DFT results

Within DFT (PBEsol), trigonal ordered CuIn0.5Al0.5O2 [#164] (+1.5% isotropic strain within the (10-10) plane) is found to have a volume of 12 Å³ per atom.
Within DFT (PBEsol), rhombohedral ordered Ga0.8In0.2N [#166] is found to have an average electron effective mass of 0.22 m₀.
Within DFT (PBEsol), monoclinic Ge2SiN4 [#9] (-1.2% isotropic strain within the (001) plane) is found to have an E(ε) − E(0) of 4.566 meV per atom and a ⟨σ∥⟩ (tension positive) of -5.601 GPa.
cubic Ag4OS [#215] was studied in PBE+U, where its harmonic mean of the directional hole effective masses equals 0.530 m₀.
Within PET-OMat-S (machine-learned potential), γ′-Co3Ta is found to have a volume of 12 Å³ per atom. As measured, it has a volume of 12.36 Å³/atom (diffraction).
trigonal GaIn2P2As [#156] was studied in rSCAN, where its volume equals 25 Å³ per atom.
rock-salt calcium sulphide [#225] was studied in PBE0, where its theoretical bandgap equals 4.2 eV. As measured, it has a band gap of 4.43 eV (NaCl type, single crystal, 2 K, indirect, X conduction band to Γ valence band).
Within GW (G0W0@LDA), tetragonal ordered Hf0.5Zr0.5O2 [#115] (+0.8% isotropic strain within the (001) plane) is found to have a theoretical minimum direct band gap of 6.012 eV.
tetragonal ZnLiCsF4 [#123] was studied in HSEsol, where its theoretical minimum direct band gap equals 7.005 eV.
Within revPBE+D3(BJ), tetragonal TlInSe2 [#140] (-0.75% isotropic strain within the (001) plane) is found to have an average DOS within approximately ±0.2 eV of the Fermi level of 0.311 states/eV per atom.
monoclinic ordered Zr0.25Ti0.75Si0.75Ge0.25 [#6] was studied in DFT (PBE) (remark: doubtful: it includes the strain energy of another functional's geometry), where its formation energy equals -0.7 eV atom⁻¹.
orthorhombic Fe4Y2Ba2O11 [#65] was studied in PBE+U, where its magnetization M equals 0.0 μB/atom.
rhombohedral PbSiC2 [#160] was studied in DFT (PBE), where its volume equals 14 Å³ per atom.
Within DFT (PBE), dhcp palladium (+3% isotropic strain within the (0001) plane) (remark: without LO-TO splitting) is found to have a highest Γ-point phonon frequency of 210 cm⁻¹.
orthorhombic Al6MoNb [#65] was studied in MACE-MPA-0 (machine-learned potential), where its Voigt–Reuss–Hill shear modulus equals 93.87 GPa, its Young's modulus (Voigt–Reuss–Hill average) equals 233.6 GPa, its isotropic Poisson ratio (VRH) equals 0.244, its polycrystalline longitudinal sound velocity equals 7.582 km/s, its aggregate shear-wave velocity VS equals 4.412 km/s and its elastic Debye temperature θD equals 589.6 K.
Si3As4 [P31c] was studied in HSE03, where its theoretical minimum direct band gap equals 0.597 eV.
Within DFT-LDA, V2SSe2 [P-3m1] (at 3 GPa) is found to have a magnetization M of 0.0 μB/atom.
Within MACE-MPA-0 (machine-learned potential), rhombohedral CoMn [#166] (under uniaxial strain of +1% in the [11-20] direction) is found to have an E(ε) − E(0) of 0.816 meV per atom and a σ (uniaxial, tension positive) of 2.373 GPa.
monoclinic NiPt3Ge2Si2 [#6] (-4.5% isotropic strain within the (001) plane) was studied in SevenNet-l3i5 (machine-learned potential), where its volume equals 15 Å³ per atom.
rhombohedral LiSbOTe [#160] was studied in r2SCAN meta-GGA, where its theoretical minimum direct band gap equals 1.815 eV.
trigonal PtRb2C2 [#164] was studied in DFT (PBEsol), where its lowest optical-branch frequency at the BZ center (negative for an imaginary mode) equals 37.13 cm⁻¹.
α-cesium lead tribromide was studied in DFT (PBEsol), where its isotropic Poisson ratio (VRH) equals 0.323, its polycrystalline longitudinal sound velocity equals 2.643 km/s, its aggregate shear-wave velocity VS equals 1.350 km/s and its elastic Debye temperature θD equals 130.9 K.
Within DFT (PBEsol), AgTaO3 [R-3c] (+4.5% uniaxial strain along [1-100], other dimensions held) (remark: doubtful) is found to have an average electron effective mass of 0.45 m₀.
Within DFT (PBE), orthorhombic tantalum(V) oxide [#65] (under uniaxial strain of -2.4% in the [001] direction, other dimensions fixed) (remark: without LO-TO splitting) is found to have a highest Γ-point phonon frequency of 840 cm⁻¹.
trigonal ordered HfGe0.5Si0.5O4 [#156] was studied in DFT (PBEsol), where its formation energy equals -2.7 eV atom⁻¹.
Within DFT (PBE), trigonal ordered Mg0.25Zn0.75O [#156] (under biaxial strain of -2.25% in the (10-10) plane, other dimensions fixed) is found to have a mean NN distance of 1.968 Å, a smallest first-neighbour distance of oxygen of 1.955 Å and a d_max from O to its first coordination shell of 1.990 Å.
cubic HfNiF6 [#225] was studied in DFT-LDA, where its maximum spin magnetic moment on a single atom equals 1.694 μ_B.
Within DFT (PBEsol), tetragonal InSc2N3 [#123] (under uniaxial strain of +4.5% in the [001] direction) is found to have an average strain perpendicular to the loading direction of -0.978 %.
Within MACE-MPA-0 (machine-learned potential), orthorhombic MoTaB4 [#47] is found to have a lowest optical-branch frequency at the BZ center (negative for an imaginary mode) of 71.80 cm⁻¹.
Within PET-OMat-S (machine-learned potential), tetragonal Mn2Cr2C [#123] is found to have an elastic stiffness coefficient c44 of 99.02 GPa, an isotropic Poisson ratio (VRH) of 0.219, a polycrystalline longitudinal sound velocity of 7.122 km/s, an aggregate shear-wave velocity VS of 4.272 km/s and an elastic Debye temperature θD of 639.6 K.
Within HSE06 hybrid DFT, trigonal ordered Hg0.5Zn0.5S0.875Se0.125 [#156] (under uniaxial strain of -1.5% in the [0001] direction) is found to have a theoretical bandgap of 1.1 eV.
Within r2SCAN meta-GGA, NaMgBO3 [C2/c] is found to have a lattice parameter a of 4.987 Å, a length of lattice vector b of 8.793 Å, a unit cell dimension c of 5.476 Å, a density ρ of 2.987 g/cm3, a mean NN distance of 1.678 Å and a lattice angle β of the conventional cell of 100.7 deg. When it is measured, a = 5.013, b = 8.801, c = 5.528 Å (295 K, powder X-ray diffraction, on the paper's own axes).